r²SCAN gives geikielite (MgTiO3) a volume per atom of 10.2 Å³ per atom. Experimentally, it has a volume of 10.25 Å³/atom (diffraction). SevenNet-0 (machine-learned potential) gives 9R-BaSiO3 an E_f of -2.74 eV/atom. As measured, BaSiO3 (P212121) has a formation enthalpy of -1597 kJ/mol (298 K). r2SCAN+SOC gives rhombohedral Ir3 Pb2 Sc2 in No. 160 a computed band gap of 0.00 eV. WC predicts that NiVO4 in P2/c has a net spin moment of 0.17 μB per atom.